Calculated properties

[DFT-HSE06] Sc₂GeSb [R3̄m]: formation energy per atom = -0.86 eV atom⁻¹
[DFT-PBEsol] CsVN2 [Fd-3m]: formation energy per atom = -0.86 eV atom⁻¹
[DFT-r2SCAN] β-NbNO: formation energy per atom = -1.99 eV atom⁻¹
[SOGGA] BeCd₂ZnSe₄ [R3m]: formation energy per atom = -0.52 eV atom⁻¹
[r2SCAN+rVV10] LuScTi₄Co₆ [I4/mmm]: formation energy per atom = -0.39 eV atom⁻¹
[DFT-HSE06] NbVP [P6̄2m] (remark: doubtful: it includes the strain energy of another functional's geometry): formation energy per atom = -1.05 eV atom⁻¹
[DFT (LDA)] YScNb₂O₈ [I4̄] (remark: doubtful: it includes the strain energy of another functional's geometry): formation energy per atom = -3.51 eV atom⁻¹
[DFT-PBEsol] IrAl2 [Immm]: formation energy per atom = -0.76 eV atom⁻¹
[N12] YCuZnAl₂ [I4mm]: formation energy per atom = -0.43 eV atom⁻¹
[MACE-MPA-0 (machine-learned potential)] Zr₄Ta₄SiGe₃ [Amm2]: formation energy per atom = -0.66 eV atom⁻¹
[DFT-r2SCAN] Al₄PtNi [Cmmm]: formation energy per atom = -0.53 eV atom⁻¹
[DFT-HSE06] NiRhAl₃ [Cmcm]: formation energy per atom = -0.81 eV atom⁻¹
[SCAN] RaCd₂Bi₂ [P3̄m1]: formation energy per atom = -0.49 eV atom⁻¹
[PET-OMat-S (machine-learned potential)] chalcopyrite BeSiP₂: formation energy per atom = -0.40 eV atom⁻¹
[MACE-MPA-0 (machine-learned potential)] In₅NP₂As₂ [R3m]: formation energy per atom = -0.07 eV atom⁻¹
[SevenNet-0 (machine-learned potential)] NaGaO₂ [I4̄2d]: formation energy per atom = -1.90 eV atom⁻¹
[WC] PbZn₃Hg₂S₅Se [Cm] (remark: doubtful: it includes the strain energy of another functional's geometry): formation energy per atom = -0.47 eV atom⁻¹
[revTPSS] KAlS₂ [I4̄m2]: formation energy per atom = -1.28 eV atom⁻¹
[DFT-PBEsol] Mg₃CoMn₆O₁₆ [P3m1] (remark: not the ground state): formation energy per atom = -1.92 eV atom⁻¹
[LAK] Hf₃P₄ [I4̄3d] (remark: doubtful: it includes the strain energy of another functional's geometry): formation energy per atom = -0.99 eV atom⁻¹
[MS-PBEl] Ta₄Ru₃ [P6/mmm]: formation energy per atom = -0.17 eV atom⁻¹
[DFT-PBEsol] InAl₂AsPSb [C2]: formation energy per atom = -0.26 eV atom⁻¹
[r2SCAN+rVV10] Sr₂RuRhSi₂ [P4̄m2] (remark: doubtful: it includes the strain energy of another functional's geometry): formation energy per atom = -0.73 eV atom⁻¹
[vdW-DF3-opt2] VS₂IBr [P1̄]: formation energy per atom = -0.85 eV atom⁻¹
[DFT-r2SCAN] TaIrRuAl [R3m]: formation energy per atom = -0.72 eV atom⁻¹
[MACE-MPA-0 (machine-learned potential)] Zr₄AuAg [P4/mmm]: formation energy per atom = -0.26 eV atom⁻¹
[DFT-HSE06] rhombohedral perovskite KNbO₃: formation energy per atom = -2.60 eV atom⁻¹; vs lab value: KNbO3 (orthorhombic perovskite, Amm2): formation enthalpy = -1336 kJ/mol (powder, 298 K, oxide melt solution calorimetry with thermochemical cycle)
[LAK] Ti₂SiC [R3m] (remark: doubtful: it includes the strain energy of another functional's geometry): formation energy per atom = -0.73 eV atom⁻¹
[DFT-PBEsol] MgHg₂TeSSe [P2₁]: formation energy per atom = -0.49 eV atom⁻¹
[mBEEF] Na₂In₃BrCl₄ [C2/m] (remark: doubtful: it includes the strain energy of another functional's geometry): formation energy per atom = -1.31 eV atom⁻¹
[PET-OMat-S (machine-learned potential)] Ce₃CoSn [Pm3̄m]: formation energy per atom = -0.36 eV atom⁻¹
[r2SCAN+SOC] Hg₂ZnSSe₂ [Imm2]: formation energy per atom = -0.47 eV atom⁻¹